Calculated properties

Crystal, Symmetry, Case, Method, Remark, Result, experimental value
Al3As2P, No. 156, -, GFN1-xTB (tight binding), -, modulus of rigidity (Hill average) 31.05 GPa; E_Hill 80.90 GPa; elastic constant C11 117.9 GPa; elastic constant C12 47.86 GPa; elastic constant C13 39.34 GPa; elastic constant C33 125.9 GPa, -
γ′-Co3Nb, -, -, DFT (r2SCAN), -, elastic constant C44 175.9 GPa; Poisson's ratio (Voigt–Reuss–Hill average) 0.263; longitudinal sound speed in the polycrystalline material 6.855 km/s; polycrystalline transverse sound velocity 3.889 km/s; θ_D from elastic constants 567.5 K, -
rock-salt tin monoselenide, -, -, DFT (r2SCAN), -, volume 27.2 Å³/atom, volume 27.27 Å³/atom (diffraction)
TaMoS4, -, "sheet, +1% uniaxial strain in its plane, at right angles to a shortest lattice vector, other dimensions held", PET-OMAD-S (machine-learned potential), -, "strain energy 0.952 meV per atom; σ_2D (uniaxial, tensile positive) 1.007 N/m", -
GaInP2, No. 156, -, SevenNet-l3i5+D3(BJ) (machine-learned potential), -, formation energy per atom -0.26 eV per atom, -
NiPtScSi2, No. 107, -, DFT-PBEsol, -, mass density 7.872 g/cc; average nearest-neighbour interatomic distance 2.419 Å; lattice parameter a 3.798 Å; unit cell dimension c 10.38 Å; average of the 18 shortest interatomic distances from the Sc site 3.169 Å, -
tetragonal germania, -, -2% biaxial strain in the (001) plane, LAK, -, harmonic mean of the directional hole effective masses 1.281 m₀; strain energy 10.53 meV per atom; average in-plane stress (σ_xx + σ_yy)/2 (tensile > 0) -9.035 GPa, -
O6Pb2SnTi, No. 225, at 6 GPa, DFT-PBEsol, -, lattice parameter a 7.908 Å; mass density 9.093 g/cc; average nearest-neighbour interatomic distance 2.112 Å; minimum first-shell distance around Sn 2.025 Å; maximum distance from Sn to its first-shell neighbors 2.025 Å; relative volume variation -3.112 %, -
AlBiLaO6Sc, No. 146, -, DFT (r2SCAN), doubtful, harmonic mean of the directional hole effective masses 4.077 m₀, -
zinc-blende vanadium nitride, -, -, DFT-PBEsol, not the ground state, N(E) within ~0.2 eV of E_F 0.979 states/eV per atom; mean Fermi speed 2.432 10⁵ m/s; spin polarization ratio near the Fermi energy 14.48 %; largest local magnetic moment (spin contribution) 0.134 μB; energy relative to the WC-type phase 414.9 meV per atom, -
AlCuSe4Si, No. 82, -3% biaxial strain in the (001) plane, B3LYP, -, calculated E_g 3.17 eV, -
Mn4O6PbSr, No. 65, -, DFT-PBE, -, volume 14.9 Å³/atom, -